Calculated properties

Calculations on LiC [No. 71] (8 GPa) with r²SCAN yield a calculated smallest direct gap of 3.470 eV.
With HSE06@PBE, we obtain for cubic SrF2 [Fm-3m] (-2.4% biaxial strain in the (001) plane, other dimensions held) a calculated smallest direct gap of 9.410 eV.
With PBE0, we obtain for greenockite (CdS) a calculated smallest direct gap of 2.935 eV. Experimentally, it has a band gap of 2.4 eV (bulk).
With HSE06@PBE, we obtain for wulfenite (PbMoO4) [No. 88] a calculated smallest direct gap of 3.971 eV.
Calculations on wurtzite ZnO [No. 186] (-2.25% equibiaxial strain in (0001), other strain components zero) with PBEsol yield a calculated smallest direct gap of 0.753 eV. Experimentally, unstrained ZnO (P63mc) has a band gap of 3.37 eV (powder, 10 K, photoluminescence).
Calculations on zinc-blende GaP with PBE yield a calculated smallest direct gap of 1.895 eV. Measurements on it find a smallest direct gap of 2.76 eV (E0 transition).
With HSE06@PBE, we obtain for Li3Sb [No. 225] a calculated smallest direct gap of 3.199 eV. In experiments on Li3Sb (Fm-3m), the smallest direct gap is 3.1 eV (film, optical).
With PBE, we obtain for K2Te [Fm-3m] a calculated smallest direct gap of 2.184 eV.
With HSE06, we obtain for Mg2Si [No. 225] (ε_[110] = -0.75%, uniaxial) a calculated smallest direct gap of 2.592 eV. In experiments on unstrained Mg2Si (antifluorite, Fm-3m), the smallest direct gap is 2.27 eV (E0 transition at k = 0, tentative assignment, electroreflectance).
With HSE06@PBE, we obtain for rock-salt NaI (1 GPa) a calculated smallest direct gap of 4.822 eV. In experiments on NaI (Fm-3m) at ambient pressure, the band gap is 5.8 eV.
Calculations on rock-salt BaTe [No. 225] (+1% equibiaxial strain in (110)) with HSE06@PBE yield a calculated smallest direct gap of 2.556 eV.
Calculations on rock-salt CaO [No. 225] (12 GPa) with GW (G0W0@PBE) yield a calculated smallest direct gap of 6.287 eV. Experiment gives CaO (NaCl structure, Fm-3m) at ambient pressure a smallest direct gap of 6.88 eV (2 K, at X).
With HSE06@PBE, we obtain for BN [No. 42] (+3% equibiaxial strain in (010)) a calculated smallest direct gap of 5.684 eV. Experiment gives BN (hexagonal (h-BN), P63/mmc) a smallest direct gap of 6.4 eV (film, 300 K, photocurrent spectroscopy).
With HSE06@PBE, we obtain for LaSF [No. 129] a calculated smallest direct gap of 2.490 eV. Measurements on it find a band gap of 2.71 eV (powder, diffuse reflectance).
With GW (G0W0@PBE), we obtain for cubic Li2S a calculated smallest direct gap of 6.039 eV.
With HSE06, we obtain for SiSn [No. 187] a calculated smallest direct gap of 0.736 eV.
Calculations on beta-CdH2O2 with GW (G0W0@PBE) yield a calculated smallest direct gap of 3.990 eV.
With PBEsol, we obtain for NaTlO2 [No. 166] a calculated smallest direct gap of 0.735 eV.
With WC, we obtain for half-Heusler ZrPtGe [F-43m] (on the lattice of TiPtGe) a calculated smallest direct gap of 2.013 eV.
Calculations on CaZnSbF [No. 129] with LDA yield a calculated smallest direct gap of 0.276 eV.
Calculations on beta-cristobalite SiO2 [No. 122] (ε_[001] = -2%, uniaxial) with PBE0@PBE yield a calculated smallest direct gap of 8.437 eV. Experiment gives unstrained SiO2 (P42/mnm) an optical gap of 8.75 eV (single crystal, 290 K, optical absorption threshold).
With LDA, we obtain for Si2GeSn [No. 115] (+2% equibiaxial strain in (001), other strain components zero) (remark: doubtful: the gap is so narrow that the bands may be crossed or inverted) a calculated smallest direct gap of 0.092 eV.
Calculations on CdZnSe2 [No. 115] with GW (G0W0@PBE) yield a calculated smallest direct gap of 1.567 eV. In the lab, CdZnSe2 (alloy, F-43m) shows a band gap of 2.1 eV (experimental value quoted from Adachi's 2009 compilation).
Calculations on rock-salt LiCl (2.5 GPa) with HSE06 yield a calculated smallest direct gap of 8.380 eV. As measured, LiCl (rock salt, Fm-3m) at ambient pressure has a band gap of 9.4 eV (mostly low-temperature values).